formula, space group, case, theory, remark, result, experimental value
B1 PbSe, -, +0.5% (110) biaxial strain, rVV10, -, volume 30.6 Å³ per atom, "unstrained PbSe (Fm-3m): volume = 28.67 Å³/atom (298 K, diffraction)"
monoclinic Sc2PdPtZn, "Cm, #8", -, DFT-HSE06, -, density of states within about 0.4 eV of the Fermi level 0.474 states/eV per atom; highest zone-centre vibration of the computed cell 266.2 cm⁻¹; energy of mixing from Sc2Pd2Zn and Sc2Pt2Zn in the Immm structure -8.129 meV/atom, -
orthorhombic Zr2PtPd, "Amm2, #38", -, BEEF-vdW, -, volume 19.5 Å³ per atom, -
orthorhombic CaZn2Ga2, "Fmmm, #69", -, HSE12, -, density of states within about 0.4 eV of the Fermi level 0.283 states/eV per atom, -
calcite (CaCO3), -, +1.5% (10-10) biaxial strain, DFT-PBEsol, -, lowest optical phonon at the zone centre (negative if imaginary) 104.4 cm⁻¹; mean lattice thermal conductivity at 300 K 3.120 W/(m K); lattice thermal conductivity across the c axis at 300 K 3.140 W/(m K); lattice thermal conductivity along the c axis at 300 K 3.080 W/(m K); mean lattice thermal conductivity at 300 K with a single isotope of each element 3.134 W/(m K), "unstrained CaCO3 (R-3c): thermal conductivity = 0.046 W/(cm K) (single crystal, in the basal plane, at 273 or 293 K); unstrained CaCO3 (calcite, R-3c): thermal conductivity = 3.6 W/(m K) (298 K, average of literature measurements, mostly 20-35 C), thermal conductivity = 5.5 W/(m K) (along c, 273 K)"
tetragonal K2NaLiTe2, "P-4m2, #115", -, DFT-HSE06, -, calculated band gap 3.14 eV, -
Li3YAs2, P-3m1, -, DFT-r2SCAN, -, lattice constant a 4.215 Å; lattice constant c 6.773 Å; density 4.137 g/cm³; mean distance to the nearest neighbour 2.620 Å, -
trigonal InGaPSb, "P3m1, #156", -, DFT-r2SCAN, -, density of states within about 0.2 eV of the Fermi level 0.108 states/eV per atom, -
tetragonal ScPt2Ag, "I4/mmm, #139", using the ScPt2Zn cell parameters, DFT-PBEsol, -, resistivity from phonons at 300 K (in the basal plane) 8.589 μΩ cm; resistivity from phonons at 300 K (along c) 5.628 μΩ cm; electron-phonon coupling constant λ 0.149; electrons' mean free path at 300 K 21.59 nm, -
tetragonal CsBaSb, "P4/nmm, #129", -, PET-OMat-S+D3(BJ) (machine-learned potential), -, lowest optical phonon at the zone centre (negative if imaginary) 27.82 cm⁻¹, -
tetragonal Al2Se5, "I4/m, #87", -, r2SCAN+D4, -, volume 24.5 Å³ per atom, -
trigonal CaRhO6I, "P312, #149", -, DFT (LDA), doubtful, hole mass (harmonic mean over directions) 2.720 m_e, -
orthorhombic LaIn, "Cmcm, #63", -, WC, -, density of states within about 0.2 eV of the Fermi level 1.197 states/eV per atom; mean Fermi velocity 2.058 10⁵ m/s, -
rhombohedral alite (Ca3SiO5), -, -, AM05, -, calculated band gap 3.44 eV, -
orthorhombic NaAgS, "Cmme, #67", -, DFT-r2SCAN, -, formation energy -0.74 eV per atom, -
monoclinic CuAuAg4, "C2/m, #12", -, DFT-PBEsol, -, bulk modulus 134 GPa, -
InGa4P3As2, R3m, +1% uniaxial strain along [11-20], r2SCAN+rVV10, -, "energy relative to the unstrained cell 0.833 meV/atom; uniaxial stress, positive in tension 1.201 GPa", -
La2ZnSn, Pmm2, -, DFT-r2SCAN, doubtful: two programs disagree under PBEsol, density 6.634 g/cm³; mean distance to the nearest neighbour 3.356 Å; lattice constant a 4.160 Å; lattice constant b 5.270 Å; mean distance from the Sn site to its 12 nearest neighbours 3.481 Å, -
monoclinic K2HfF4BrCl, "Cm, #8", -, DFT-r2SCAN, -, mean electronic relative permittivity 2.370; long-wavelength refractive index (mean over directions) 1.540, -
GaAsO4, C2221, -, DFT (LDA), doubtful: it includes the strain energy of another functional's geometry, formation energy -1.75 eV per atom, GaAsO4 (P3121): formation enthalpy = -1.739 eV/atom (298 K)
tetragonal Al4PAs2Sb, "P-42m, #111", -, DFT-PBEsol, -, volume 23.8 Å³ per atom, -
tetragonal Ba2SrRuO6, "I4/m, #87", -, DFT-PBEsol, not the ground state; without LO-TO splitting, highest zone-center phonon 730 cm⁻¹, -
LaCuAuGe2, F222, -, vdW-DF-C09, -, density of states within about 0.4 eV of the Fermi level 0.271 states/eV per atom, -
Ba2LiO3, Immm, -, DFT-PBEsol, -, density of states within about 0.2 eV of the Fermi level 1.401 states/eV per atom; shear modulus (Hill average) 16.67 GPa; Young's modulus (Hill average) 46.33 GPa; Poisson's ratio (Hill average) 0.390; longitudinal speed of sound in a polycrystal 4.104 km/s; transverse speed of sound in a polycrystal 1.743 km/s, -
PbFBr, P4/nmm, -, vdW-DF3-opt1, -, volume 21.8 Å³ per atom, volume = 22.10 Å³/atom (diffraction)
orthorhombic NbTiFe, "Imma, #74", -, optB88-vdW, doubtful: it includes the strain energy of another functional's geometry, formation energy -0.15 eV per atom, -
WAlO4, Cmmm, -2% biaxial strain in the (001) plane, r2SCAN-L, -, volume 9.7 Å³ per atom, unstrained WAlO4 (C2/m): volume = 9.78 Å³/atom (diffraction)
trigonal Nb2ZrTiN4, "P3m1, #156", -, DFT-r2SCAN, -, phonon-limited resistivity at 300 K 67.0 μΩ cm, -
In3AlAs4, Amm2, -, DFT-r2SCAN, -, volume 27.0 Å³ per atom, -
LiCdPTe4, I-4, -1.6% uniaxial strain along [110], DFT-PBEsol, -, calculated band gap 0.44 eV, -
orthorhombic MgCd2Hg2Te5, "Imm2, #44", -, DFT-HSE06, -, volume 35.0 Å³ per atom, -
orthorhombic Rh2CdPb3, "Fmmm, #69", -, DFT-PBEsol, -, elastic Debye temperature 148.8 K, -